Simulation summary

PET-OMAD-S (machine-learned potential) gives TaLuO4 in P-4m2 (at 1.5 GPa) a volume of 11.0 Å³/atom. Experimentally, TaLuO4 (P2/c) at ambient pressure has a volume of 11.92 Å³/atom (diffraction).
PET-OMAD-S (machine-learned potential) gives ε-Cu3Sn in Pmmn (-2% uniaxial strain along [001]) a volume of 13.7 Å³/atom. When unstrained Cu3Sn (Pmmn) is measured, the volume is 14.05 Å³/atom (diffraction).